DFT results

rhombohedral PtSe (R-3m, #166) / a Pourbaix diagram (r2SCAN, with tabulated energies of ions and oxides) / fraction of non-O, non-H atoms dissolved or released as gas at pH 1 and 0.8 V 50 % / V(O-containing solid products)/V(parent) at pH 1, E = 0.8 V 0.0 / ΔG_pbx (pH 1, 0.8 V) 0.16 eV per atom